tetragonal magnesium aluminum tin nitride (MgAl2SnN4) (space group I-4) | r2SCANh | calculated band gap: 3.39 eV
MgScVO4 (space group P4122) | HSE06 hybrid DFT | calculated band gap: 2.77 eV
monoclinic NaScSi2O6 (space group C2/c) | HSE06 hybrid DFT | calculated band gap: 7.07 eV
trigonal Ba2SrMgSi2O8 (space group P-3m1) | DD-RSH-CAM with spin-orbit coupling | calculated band gap: 8.19 eV
rhombohedral CaHf6C5Bi2 (space group R-3m) | r2SCAN meta-GGA | calculated band gap: 0.00 eV
rhombohedral ferric molybdate (Fe2Mo3O12) (space group R-3) | r2SCAN+U | calculated band gap: 2.99 eV
monoclinic Ac2MgSiN4 (space group P21/m) | HSE06 hybrid DFT | calculated band gap: 1.79 eV
half-Heusler TiPtGe (space group F-43m) | HSE06 hybrid DFT | calculated band gap: 1.63 eV
orthorhombic indium aluminum arsenide (InAlAs2) (space group Pca21) | r2SCAN meta-GGA | calculated band gap: 1.31 eV
tetragonal lutetium oxyselenide (Lu2O2Se) (space group I4/mmm) | HSE06 hybrid DFT | calculated band gap: 2.66 eV
rhombohedral CaSc2Zr10C8O8 (space group R-3m) | r2SCAN meta-GGA | calculated band gap: 0.00 eV
MoS4 (space group I4/mcm) | r2SCAN+rVV10 | calculated band gap: 0.26 eV [lab value: MoS4 (amorphous): optical gap = 1.55 eV (film, S/Mo ratio approximately 4, pulsed laser deposited, Tauc plot)]
rhombohedral aluminum iridium chloride (AlIrCl6) (space group R3) | HSE06 hybrid DFT | calculated band gap: 3.85 eV
Y2BiO2 (space group I4/mmm) | r2SCAN meta-GGA | calculated band gap: 0.00 eV [lab value: band gap = 0 eV (a metal, no gap)]
orthorhombic K2VSbSeS4 (space group Pnma) | r2SCAN+rVV10 | calculated band gap: 1.51 eV
hexagonal scandium oxide (Sc3O) (space group P63/mcm) | r2SCAN meta-GGA | calculated band gap: 0.00 eV
tetragonal Sn3GeO8 (space group P-421m) | HSE06 hybrid DFT | calculated band gap: 2.83 eV
tetragonal calcium lead magnesium telluride (CaPbMg14Te16) (space group P-4m2) | G0W0 with spin-orbit coupling | calculated band gap: 2.36 eV
InGa2AlTe4 (space group P3m1) | HSE06 hybrid DFT | calculated band gap: 1.10 eV
orthorhombic Ti-Co-Ni compound Ti2Co3Ni3 (space group Pmmm) | r2SCAN meta-GGA | calculated band gap: 0.00 eV
wurtzite zinc telluride | DD-RSH-CAM with spin-orbit coupling | calculated band gap: 2.51 eV [lab value: ZnTe (P63mc): band gap = 2.3 eV (nanostructure, micro-photoluminescence of single nanowires at room temperature)]
monoclinic thallium chromium selenide (Tl3CrSe3) (space group P21/m) | HSE06 hybrid DFT | calculated band gap: 0.34 eV
K2CdGeO4 (space group I-42m) | HSE06 hybrid DFT | calculated band gap: 3.44 eV
monoclinic Ca3Gd9Al13Si7O44N4 (space group C2) | HSE06 hybrid DFT | calculated band gap: 4.17 eV